crystal & space group & case & method & remark & result & experiment \\
\hline
C$_5$H$_4$N$_2$Se$_2$ & P2$_1$/m & (010) biaxial strain, ε = +1% & vdW-DF3-opt2 & - & mean atomic volume 11.8 Å3/atom & - \\
Se$_{10}$Sn$_3$Ta$_2$ & P-3m1 & - & r²SCAN+D3(BJ) & - & lattice parameter a 3.697 Å; c-axis length 31.12 Å; calculated density 6.798 g/cm³; average nearest-neighbour interatomic distance 2.660 Å & - \\
LuZnSn2 & P4/nmm & - & optB88-vdW & doubtful: it includes the strain energy of another functional's geometry & E$_f$ -0.36 eV per atom & - \\
Ni$_4$PtRh$_5$ & P3m1 & uniaxial strain ∥ [0001]: -3.6% & GGA-PBEsol & doubtful & average lateral strain 1.170 % & - \\
ordered In$_{0.5}$Al$_{0.5}$Te & I4/mcm & C2/c before relaxation & r²SCAN & - & E$_{onset}$ (α = 10 μm⁻¹) 1.953 eV; optical reflectivity at a wavelength of 589 nm 39.05 %; n at 589 nm 4.200; 589 nm extinction coefficient 0.723; n at 193 nm 1.372; 193 nm extinction coefficient 2.301 & - \\
HfSeSi & P4/nmm & - & GGA-PBEsol & - & mean atomic volume 17.5 Å3/atom & volume 18.27 Å³/atom (diffraction) \\
GeNi$_3$Pt$_3$Si$_2$ & I-4m2 & at 6 GPa & MS-PBEl & - & DOS near E$_F$ (about ±0.2 eV) 0.305 states/eV per atom & - \\
Co$_5$CuTi$_6$ & Cmmm & (100) biaxial strain, ε = -1% & EAM (force field) & - & mean atomic volume 14.1 Å3/atom & - \\
epsilon-NTi$_2$ & - & (110) biaxial strain, ε = +2.4% & SevenNet-l3i5 (machine-learned potential) & - & strain energy 17.05 meV atom⁻¹; avg. in-plane stress (+ = tension) 8.715 GPa & - \\
H2V2O5 & C2/m & - & r²SCAN & - & minimum first-shell distance around O 1.013 Å; longest O–X distance (X = first-shell neighbor) 1.767 Å & - \\
Ta$_3$Ti$_2$V$_3$ & Immm & - & GGA-PBEsol & - & DOS near E$_F$ (about ±0.2 eV) 1.580 states/eV per atom & - \\
Fe$_2$Mn & Cmcm & - & GGA-PBEsol & without LO-TO splitting & highest Γ-point phonon frequency 294 1/cm & - \\
AgAsI$_6$Li$_2$ & R-3 & at 4 GPa & HSE & - & lattice parameter a 6.984 Å; c-axis length 19.76 Å; calculated density 5.717 g/cm³; average nearest-neighbour interatomic distance 2.824 Å; minimum first-shell distance around I 2.805 Å; longest I–X distance (X = first-shell neighbor) 2.936 Å & - \\
MoRh$_5$RuTa & Pmm2 & - & BLYP & doubtful: it includes the strain energy of another functional's geometry & E$_f$ -0.31 eV per atom & - \\
Al$_4$C$_4$FeMnMo$_6$ & Cm & uniaxial strain ∥ [010]: +0.8% & HISS & - & DOS near E$_F$ (about ±0.4 eV) 0.311 states/eV per atom; electron spin polarization in an energy window around E$_F$ 1.08 %; highest spin moment of any atom 3.124 μB & - \\
CoMnPd$_2$ & I4/mmm & - & GGA-PBEsol & - & net magnetization 1.53 Bohr magnetons per atom & - \\
Co$_3$Mn & P6$_3$/mmc & - & r²SCAN-L & - & DOS near E$_F$ (about ±0.2 eV) 1.240 states/eV per atom; electron spin polarization in an energy window around E$_F$ 62.79 %; highest spin moment of any atom 1.741 μB & Co0.75Mn0.25 (alloy, Fm-3m): ordered moment 0.6 μB (for Co, average moment) \\
B$_2$MoO$_6$Sn & R-3 & - & GGA-PBEsol & - & E$_f$ -1.95 eV per atom & - \\
U2Pt2In & P4/mbm & - & GGA-PBEsol & not the ground state & lattice parameter a 7.693 Å; c-axis length 3.572 Å; calculated density 15.41 g/cm³; average nearest-neighbour interatomic distance 2.838 Å & a = 7.654, c = 3.725 Å (tetragonal U3Si2-type, ceramic, diffraction) \\
ordered TaW$_{0.8}$Mo$_{0.2}$ & P4/mmm & +3% [110] uniaxial strain, lateral dimensions fixed & HSE & - & computed energy gap 0.00 eV & - \\
delafossite CuInO2 & R-3m & +2.25% shear strain between [0001] and [11-20] & HSE & - & computed energy gap 1.70 eV & - \\
Na2PdS2 & Cmc21 & - & PET-OMat-S (machine-learned potential) & - & polycrystalline shear modulus in the Voigt-Reuss-Hill approximation 14.80 GPa; VRH-averaged elastic modulus E 39.41 GPa; Poisson's ratio (Hill) 0.331; longitudinal acoustic velocity (polycrystalline average) 4.091 km/s; polycrystalline transverse sound velocity 2.055 km/s; Θ$_D$ (elastic) 250.7 K & - \\
VNi2 & I4/mmm & - & LDA & - & mean atomic volume 10.9 Å3/atom & VNi2 (Immm): volume 11.57 Å³/atom (diffraction) \\
Al$_4$CoNi$_2$ & P4/mmm & - & WC & - & DOS near E$_F$ (about ±0.2 eV) 0.599 states/eV per atom; electron spin polarization in an energy window around E$_F$ -13.70 %; highest spin moment of any atom 0.495 μB & - \\